First-principles data

| Compound | Symmetry | System | Theory | Remark | Result | experimental value |
|---|---|---|---|---|---|---|
| orthorhombic Fe2PtNi | Cmmm | - | PBEsol | - | formation energy -0.11 eV per atom | - |
| NaCl-type NaH | - | - | LDA | - | volume 13.0 Å³ per atom | volume 14.53 Å³/atom (diffraction) |
| trigonal Au5Ag6In3 | P3m1 | - | SevenNet-0 (machine-learned potential) | - | formation energy 0.01 eV per atom | - |
| BiGaO3 | C2/m | -0.8% uniaxial strain along [001] | PBE | - | lattice constant a 12.43 Å; lattice constant b 3.240 Å; lattice constant c 7.114 Å; density 7.870 g/cm³; mean distance to the nearest neighbour 2.052 Å; shortest distance from O to its first shell of neighbours 1.947 Å | - |
| tetragonal BaCaF2Cl2 | P4mm | - | LDA | - | bulk modulus 63 GPa | - |
| orthorhombic TiVO4 | Pmmm | -1.5% biaxial strain parallel to (001) | CHGNet 0.3.0 (machine-learned potential) | - | energy relative to the unstrained cell 6.152 meV/atom; mean in-plane stress, positive in tension -6.513 GPa | - |
| WMo | C2/m | +1% uniaxial strain along [010] | PBEsol | - | longest distance from W to its first shell of neighbours 2.741 Å; mean transverse strain -0.293 % | - |
| rhombohedral ordered In0.5Ga0.5S | R3m | - | PBE+D3(BJ) | - | volume 23.7 Å³ per atom | - |
| hexagonal NbAs | P-6m2 | - | optB88-vdW | - | lowest optical phonon at the zone centre (negative if imaginary) 240.0 cm⁻¹ | - |
| cubic Li2MgIn | Fm-3m | - | PBE | without LO-TO splitting | highest zone-center phonon 323 cm⁻¹ | - |
| trigonal Ti2Mo2CN3 | P3m1 | -1% [0001] uniaxial strain | PBE | doubtful | density of states within about 0.2 eV of the Fermi level 0.545 states/eV per atom; spin polarisation near the Fermi level -19.67 %; largest spin moment on one atom 0.334 μB | - |
| Sn2Ge2P2IBr | - | freestanding sheet | r2SCAN | doubtful | ionization energy 5.37 eV | - |
| PbO | - | freestanding sheet, in-plane uniaxial ε = +2.4%, ⊥ shortest lattice translation | r2SCAN | - | ionization energy 4.97 eV | - |
| monoclinic HfZr2N3 | C2/m | - | PBEsol | - | volume 11.7 Å³ per atom | - |
| HfSi2O6 | C222 | -2% uniaxial strain along [010] | PBE | - | energy relative to the unstrained cell 1.595 meV/atom; uniaxial stress, positive in tension -1.454 GPa | - |
| tetragonal BaSr2Ti3O9 | P4/mmm | - | PBEsol | - | formation energy -3.28 eV per atom | - |